When GaB2Al3P6 (P31m) is calculated with PET-OMat-S (machine-learned potential), the bulk elastic modulus is 96 GPa.
We ran MS2 on cubic IrPd2Ti (Fm-3m, No. 225) (remark: doubtful: it includes the strain energy of another functional's geometry) and found that its heat of formation is -0.23 eV atom⁻¹.
We ran DFT (PBE) on orthorhombic In4Ni2Er5 (Pbam, No. 55) and found that its a-axis lattice constant is 7.938 Å, its unit cell dimension b is 17.76 Å and its lattice constant c is 3.581 Å.
We ran DFT (PBE) on orthorhombic ZnMgSiO4 (Imma, No. 74) (remark: doubtful: it includes the strain energy of another functional's geometry) and found that its heat of formation is -2.33 eV atom⁻¹.
Experimentally, TiBaO3 (P4mm) has a smallest direct gap of 3.05 eV (298 K, optical absorption). When tetragonal TiBaO3 is calculated with PBE+U, the calculated minimum vertical band gap is 2.647 eV.
We ran WC on orthorhombic CdAg3 (Pnnm, No. 58) and found that its density of states within about 0.2 eV of the Fermi energy is 0.270 states/eV per atom.
When trigonal Al2ScN3 (P3m1, No. 156) is calculated with PW91 (remark: doubtful: it includes the strain energy of another functional's geometry), the heat of formation is -1.45 eV atom⁻¹.
When orthorhombic ordered HgSe0.25Te0.5S0.25 (Aem2, No. 39) (ε_biax = -1.5% in the (001) plane) is calculated with Stillinger-Weber (force field), the E(ε) − E(0) is 2.404 meV atom⁻¹ and the mean in-plane stress σ∥ (positive = tensile) is -0.854 GPa.
We ran hybrid DFT (HSE06) on orthorhombic TiSi3O8 (Immm, No. 71) and found that its calculated band-gap energy is 3.62 eV.
We ran r2SCAN+D3(BJ) on monoclinic NbAlLu4O10 (Cc, No. 9) (ε_biax = +4.5% in the (001) plane, all other strains zero) and found that its effective mass of electrons is 0.51 m_0.
We ran DFT (PBEsol) on hexagonal Nb5C6 (P6_3/mcm, No. 193) ([11-20], [0001] shear strain component = +5.4%) and found that its calculated band-gap energy is 0.00 eV.
When Sn (Pm-3m) is calculated with AM05, the density of states within about 0.2 eV of the Fermi energy is 0.602 states/eV per atom and the mean Fermi velocity ⟨vF⟩ is 13.06 10⁵ m/s.
We ran DFT (PBE) on rhombohedral ordered Na0.5Li0.5NbO3 (R32, No. 155) and found that its hole effective mass mh* harmonically averaged over directions is 2.460 m_0.
When orthorhombic Nb4CN3 (Cmmm, No. 65) is calculated with MACE-MPA-0 (machine-learned potential), the heat of formation is -0.85 eV atom⁻¹.
We ran SevenNet-l3i5+D3(BJ) (machine-learned potential) on rhombohedral ZrAl2BaO6 (R32, No. 155) and found that its heat of formation is -2.94 eV atom⁻¹.
When monoclinic ordered Cd0.25Zn0.75S0.75Se0.25 (Cm, No. 8) (ε_biax = -0.8% in the (001) plane) is calculated with DFT (PBE), the effective mass of electrons is 0.14 m_0.
We ran rVV10 on trigonal Pb2Si3C3Sn2 (P3m1, No. 156) and found that its heat of formation is 0.36 eV atom⁻¹.
We ran DFT (PBEsol) on cubic Al2CdS4 (Fd-3m, No. 227) (cell parameters taken from ZnAl2S4) and found that its minimum optical phonon frequency ω_min at the Γ point (imaginary modes negative) is 92.20 cm-1.
We ran LAK on cubic RuRe (Pm-3m, No. 221) (remark: doubtful: it includes the strain energy of another functional's geometry) and found that its heat of formation is 0.47 eV atom⁻¹.
Measurements on unstrained W0.5Mo0.5Se2 (alloy, P63/mmc) find a smallest direct gap of 1.6 eV (80 K, reflectance). When orthorhombic ordered W0.5Mo0.5Se2 (Pmma, No. 51) (ε_biax = +1% in the (100) plane) is calculated with HSE06@PBE, the calculated minimum vertical band gap is 1.538 eV.
When a sheet of Mo2SeS3 is calculated with DFT (PBE), the calculated minimum vertical band gap is 1.785 eV.
When orthorhombic Al8AgCuNi2Pt4 (Imm2, No. 44) (ε_biax = +3% in the (001) plane) is calculated with PET-OMat-S (machine-learned potential), the E(ε) − E(0) is 10.13 meV atom⁻¹ and the mean in-plane stress σ∥ (positive = tensile) is 3.896 GPa.
We ran PET-OMat-S (machine-learned potential) on rhombohedral Co3Pd (R-3m, No. 166) (remark: without LO-TO splitting) and found that its highest-frequency Γ mode without LO–TO splitting is 259 cm-1.
We ran DFT (PBE) on tetragonal Cd2Zr (I4/mmm, No. 139) (cell parameters taken from ZrAg2) and found that its density of states within about 0.2 eV of the Fermi energy is 1.165 states/eV per atom and its mean Fermi velocity ⟨vF⟩ is 3.013 10⁵ m/s.